First-principles data

Compound	Space group	System	Theory	Remark	Result	measured
ScRhIn5	P4/mmm, No. 123	-	PET-MAD-S 1.6 (machine-learned potential)	-	elastic constant C44 25.48 GPa; Poisson's ratio (Hill average) 0.324; longitudinal speed of sound in a polycrystal 3.728 km/s; transverse speed of sound in a polycrystal 1.901 km/s; elastic Debye temperature 226.9 K	-
CdHg2S2Se	R3m, No. 160	-2.25% biaxial strain in (0001), no Poisson relaxation	GAM	-	energy relative to the unstrained cell 10.43 meV/atom; mean in-plane stress, positive in tension -2.347 GPa	-
Pt4MgGa5	Cm, No. 8	under uniaxial strain of +1% in the [001] direction	r²SCAN	-	calculated band gap 0.0 eV	-
CsAlS2	C2/c	-	r²SCAN	-	volume 31 Å³/atom	-
Ti2VSi3	Amm2, No. 38	-0.5% isotropic strain within the (010) plane	DFT-LDA	-	density of states within about 0.2 eV of the Fermi level 0.647 states/eV per atom; energy relative to the unstrained cell 0.492 meV/atom; mean in-plane stress, positive in tension -1.125 GPa	-
In5AlP4As2	P3m1, No. 156	+1% isotropic strain within the (11-20) plane	GGA-PBEsol	doubtful: the gap is so narrow that the bands may be crossed or inverted	calculated band gap 0.1 eV	-
CaP4	P2_1/c, No. 14	-	r²SCAN	-	bulk modulus 53 GPa	-
Fr2TeCl6	Fm-3m, No. 225	+1.6% isotropic strain within the (110) plane	GGA-PBEsol	doubtful	mean electron effective mass 0.68 m_e	-
MgLa2O4	Cmce	-	GGA-PBEsol	-	hole mass (harmonic mean over directions) 1.782 m_e	-
Nb3CrN4	R-3m, No. 166	-	PBEsol+DMFT	-	largest lasting moment of a d shell in the paramagnet 2.000 μB; largest instantaneous moment of a d shell 2.513 μB	-
RuCu3Al5	I-4m2, No. 119	under uniaxial strain of +2.4% in the [100] direction	HSE	-	calculated band gap 0.0 eV	-
Ti3Ni4	I4/mmm, No. 139	at the lattice parameters of Ti3Pd4	EAM (force field)	-	bulk modulus 70 GPa	-
Ta2Co3Al	P4/mmm, No. 123	-	PET-OMat-S (machine-learned potential)	-	formation energy -0.3 eV/atom	-
Co5Al4Sn	P4/mmm, No. 123	-	r²SCAN	-	lowest optical phonon at the zone centre (negative if imaginary) 77.72 cm⁻¹	-
RuCo5	P-62m	-	GGA-PBEsol	-	formation energy 0.1 eV/atom	-
Hg2BeSeTe2	P3m1	-	TASK	-	calculated smallest direct gap 0.624 eV	-
MnCo2Sn	Fm-3m	+1% biaxial strain in the (111) plane	BLYP	-	net magnetic moment 1.3 μB/atom	unstrained MnCo2Sn (Fm-3m): saturation moment per atom = 1.27 μB (saturation magnetisation)
Zr3NbIn2C2	P3m1, No. 156	-	GGA-PBEsol	without LO-TO splitting	highest zone-center phonon frequency 599 cm-1	-
CoSi2	P6/mmm, No. 191	-	GGA-PBEsol	-	formation energy 0.2 eV/atom	CoSi2 (Fm-3m): formation enthalpy = -24.6 kcal/mol (298 K)
Mg2CuScS4	I-42m, No. 121	-	r2SCAN-L	-	mean electron effective mass 1.04 m_e	-
Ti3WC2N2	R-3m, No. 166	-	r²SCAN	-	density 7.958 g/cm³; mean distance to the nearest neighbour 2.136 Å; lattice constant a 3.033 Å; lattice constant c 29.81 Å; mean distance from the W site to its 6 nearest neighbours 2.169 Å	-
FePd6Ru	P4/mmm, No. 123	-	GGA-PBEsol	doubtful	net magnetic moment 0.3 μB/atom	-
In6GaBi	P4/mmm, No. 123	+1.5% isotropic strain within the (100) plane	GGA-PBEsol	doubtful	energy relative to the unstrained cell 1.561 meV/atom	-
Zr4C2SbS	P-6m2	-	r²SCAN	-	density of states within about 0.2 eV of the Fermi level 0.349 states/eV per atom	-
K3BP2	C2/c	-	WC	doubtful: it includes the strain energy of another functional's geometry	formation energy -0.4 eV/atom	-
6H-SiC	P63mc	started as P63mc (form 2)	GGA-PBEsol	-	formation energy -0.3 eV/atom	formation enthalpy = -65.2 kJ/mol (6H, 298 K)
K2TlScCl6	P4/mmm, No. 123	-	r²SCAN	-	density of states within about 0.2 eV of the Fermi level 0.152 states/eV per atom	-
RbAg3I6	Cmmm, No. 65	at 1.5 GPa	PET-OMAD-S (machine-learned potential)	-	volume 33 Å³/atom	-
cubic Laves phase UAl2	-	under uniaxial strain of +2.4% in the [001] direction	GGA-PBEsol	-	density of states within about 0.2 eV of the Fermi level 1.795 states/eV per atom; spin polarisation near the Fermi level 39.54 %; largest spin moment on one atom 2.023 μB; energy relative to the unstrained cell 6.380 meV/atom; uniaxial stress, positive in tension 4.414 GPa	-
K3TaSe4	I-42m, No. 121	-	HSEsol	-	volume 41 Å³/atom	-
Co2RhNi2Al5	Amm2	-	r²SCAN	-	density of states within about 0.2 eV of the Fermi level 0.498 states/eV per atom	-
PbMgSe2	Pmmn, No. 59	-	DSH	-	reflectance at 589 nm 34.00 %; refractive index at 589 nm 3.795; refractive index at 193 nm 1.709; extinction coefficient at 193 nm 1.661	-